DFT results

- LiBGeO₄ [No. 82], at 3 GPa: DFT-PBEsol lowest zone-centre optic mode frequency (negative when imaginary) 234.9 cm-1, κ_l,avg (300 K) 22.61 W/(m·K), 300 K lattice thermal conductivity (LTC) transverse to the c axis 22.58 W/(m·K), κ_L along the c axis at 300 K 22.65 W/(m·K), direction-averaged lattice contribution to the thermal conductivity at 300 K with every element isotopically pure 23.52 W/(m·K)
- alpha-ThSi2-type lanthanum disilicide: DFT-PBE volume 22 Å3/atom
- cubic boron arsenide, -1.6% biaxial strain parallel to (111): GFN1-xTB (tight binding) calculated minimum direct band gap 3.186 eV; vs observed: unstrained BAs (F-43m): smallest direct gap = 4.12 eV (298 K, ellipsometry)
- MgZnO₂ [No. 8]: rigid-ion Morse (force field) volume 12 Å3/atom
- CrB-type niobium monoboride, [010]–[001] shear strain: +2.25%: DFT-PBE calculated band-gap energy 0.0 eV; vs observed: unstrained NbB (Cmcm): band gap = 0 eV (a metal, no gap)
- cubic niobium nitride: DFT-r2SCAN DOS within ~0.2 eV of E_F 0.433 states/eV per atom, ⟨v_F⟩ 8.991 10⁵ m/s, total energy with respect to the P63/mmc structure 204.2 meV per atom
- cubic gallium phosphide, +1.5% biaxial strain parallel to (001): rSCAN volume 21 Å3/atom; vs observed: unstrained GaP (F-43m): volume = 20.24 Å³/atom (diffraction)
- Li₈Se₃S [No. 221]: PET-OMAD-S (machine-learned potential) v_t (polycrystal) 3.116 km/s, Debye temperature from elastic constants 399.3 K
- rock-salt MgS [Fm-3m], +1% uniaxial strain along [001]: HSE06@PBE calculated minimum direct band gap 4.870 eV
- IrPtAl₂ [No. 123]: RPBE volume 15 Å3/atom
- ScInN2 [P3m1]: RPBE CBM effective mass 0.20 m_e
- BaCu2S2 [I4/mmm]: DFT-r2SCAN lattice parameter along the a axis 3.888 Å, cell parameter along the c axis 12.63 Å, mass density 5.712 g/cc, average distance from each atom to its closest neighbor 2.565 Å; vs observed: a = 3.91 Å
- vacancy-ordered double perovskite rubidium hexachlorostannate: DFT-r2SCAN volume 29 Å3/atom; vs observed: volume = 28.94 Å³/atom (diffraction)
- ZnO (zinc oxide) [No. 216], +2% biaxial strain in (001), no Poisson relaxation: DFT-r2SCAN directional harmonic mean hole mass ⟨1/m_h*⟩⁻¹ 0.473 m_e, E_strain 8.846 meV per atom, average in-plane stress (σ_xx + σ_yy)/2 (tensile > 0) 5.811 GPa; vs observed: unstrained ZnO (P63mc): hole mass = 0.59 m_e (overall value)
- CaPb₃Te₄ [No. 221]: PW91 (remark: doubtful: it includes the strain energy of another functional's geometry) mixing energy relative to CaTe and PbTe in the Fm3̄m structure 5.293 meV per atom
- B₂NP [No. 115]: DFT (LDA) CBM effective mass 0.33 m_e
- ZrMoSi₂ [No. 166], fixed ZrTaSi₂ cell: DFT-PBEsol DOS within ~0.2 eV of E_F 0.638 states/eV per atom, ⟨v_F⟩ 3.312 10⁵ m/s, arithmetic mean of the Voigt and Reuss shear moduli 42.51 GPa, modulus of elasticity (Hill average) 114.6 GPa, elastic tensor component C11 188.1 GPa, elastic tensor component C12 83.22 GPa
- NbO [Pm-3m]: DFT-r2SCAN DOS within ~0.2 eV of E_F 0.333 states/eV per atom
- HfNbC2 [P-6m2]: DFT-r2SCAN volume 12 Å3/atom
- CrB-type vanadium monoboride [No. 63]: DFT-PBEsol electrical resistivity at 300 K 9 μΩ·cm; vs observed: resistivity = 35 μΩ cm (CrB type)
- ScGaAl2N4 [P4mm]: DFT-PBEsol bulk modulus B 230 GPa
- α-gallium nitride, +1.5% biaxial strain parallel to (0001): DFT-PBE E_strain 6.223 meV per atom, average in-plane stress (σ_xx + σ_yy)/2 (tensile > 0) 5.713 GPa
- Al₃N₂As [No. 156]: PET-MAD-S 1.6 (machine-learned potential) volume 14 Å3/atom
- rock salt indium monotelluride, -3% biaxial strain in (111), no Poisson relaxation: DFT-PBEsol electrical resistivity at 300 K 13 μΩ·cm